Within r2SCAN, the (11-20) surface plane of copper chromium disulfide (CuCrS<sub>2</sub>) (R3m) (slab thickness = 5.2 Å) is found to have a largest spin moment on one atom of 3.025 μB.
Within r2SCAN, Li<sub>4</sub>Nb<sub>3</sub>Mn<sub>3</sub>Te<sub>2</sub>O<sub>16</sub> (Cm) (remark: not the ground state) is found to have a largest spin moment on one atom of 4.101 μB.
Within PBEsol, Na<sub>2</sub>CuF<sub>4</sub> (P2<sub>1</sub>/c) is found to have a largest spin moment on one atom of 0.700 μB.
A 2D form of CrGaS<sub>2</sub>Br<sub>2</sub> (Pmm2) (2L) was studied in r2SCAN, where its largest spin moment on one atom equals 2.794 μB.
WVS2Se2 (P-6m2) was studied in LDA, where its largest spin moment on one atom equals 0.002 μB and its spin polarisation near the Fermi level equals -13.60 %.
F<sub>O</sub> (next to 2 Zr) in ordered Hf<sub>0.5</sub>Zr<sub>0.5</sub>O<sub>2</sub> (P-4m2) (12.5% F doping) was studied in PBE, where its largest spin moment on one atom equals 0.149 μB.
The (0 1 0) surface plane of MnCoP (Pnma) (slab thickness = 5.1 Å) was studied in PBE, where its largest spin moment on one atom equals 3.069 μB.
Within HSEsol, Co<sub>3</sub>ZnF<sub>8</sub> (P2/m) is found to have a largest spin moment on one atom of 2.795 μB.
ScBi<sub>2</sub>FeO<sub>6</sub> (R3) was studied in PBEsol, where its largest spin moment on one atom equals 3.938 μB.
Within r2SCAN, O3-potassium chromium disulfide is found to have a largest spin moment on one atom of 3.097 μB. Experiment gives it an ordered moment of 3.04 μB (for Cr, powder neutron diffraction).
Within PBE, B substituting for C in LiC (Immm) (under -1.5% of biaxial strain in the (100) plane, 1 in 16) (remark: doubtful) is found to have a largest spin moment on one atom of 0.137 μB.
Within PBE, the (11-20) surface of La2FeAlO6 (R-3) (8.3 Å film) (remark: not the ground state) is found to have a largest spin moment on one atom of 3.720 μB.
Within r2SCAN+rVV10, a (001) film of MgO (about 8 Å thick, with Ni for the outermost Mg) is found to have a largest spin moment on one atom of 1.685 μB.
A 2D form of chromium thiophosphate (CrPS<sub>4</sub>) (C2/m) (2L) was studied in HSE06, where its largest spin moment on one atom equals 3.065 μB.
Within revTPSS, LiErO<sub>2</sub> (I4<sub>1</sub>/amd) is found to have a largest spin moment on one atom of 2.739 μB.
In17RuP12As6 (Cm) was studied in r2SCAN+rVV10 (remark: doubtful), where its largest spin moment on one atom equals 0.097 μB.
Within LAK, neutral V<sub>Sb</sub> in aluminum antimonide (AlSb) (F-43m) (32-atom simulation cell) is found to have a largest spin moment on one atom of 0.057 μB.
CsCrAs<sub>2</sub>Te<sub>7</sub> (C2) was studied in PBE (remark: doubtful: the run may have ended in a false, metastable or unconverged electronic or spin state), where its largest spin moment on one atom equals 0.108 μB.
The (1 0 0) surface plane of perovskite calcium manganite (Pnma) (slab thickness = 10.6 Å) was studied in PBEsol (remark: not the ground state), where its largest spin moment on one atom equals 2.252 μB.
The (100) surface of NiFe (C2/m) (4.1 Å film) was studied in PBE (remark: doubtful: differences from other cells or methods may come from unequal k-meshes, smearings or other settings), where its largest spin moment on one atom equals 2.744 μB.
Within PBE, GaFeO<sub>3</sub> (R32) (remark: not the ground state) is found to have a largest spin moment on one atom of 4.032 μB. As measured, GaFeO3 (Pc2_1n, Pna21) has an ordered moment of 3.9 μB (for Fe, Fe1 site).
Within LDA, monoclinic potassium chromium trifluoride is found to have a largest spin moment on one atom of 3.980 μB. Experimentally, it has an ordered moment of 3.34 μB (for Cr, at 10 K, by neutron diffraction, on a polycrystal).
CuAlSnO<sub>4</sub> (Imma) was studied in LDA, where its largest spin moment on one atom equals 0.131 μB.
Within PBE, V substituting for Si (site 1 of 2) in alpha-Si3N4 (P31c) (1 in 12) (remark: doubtful) is found to have a largest spin moment on one atom of 0.921 μB.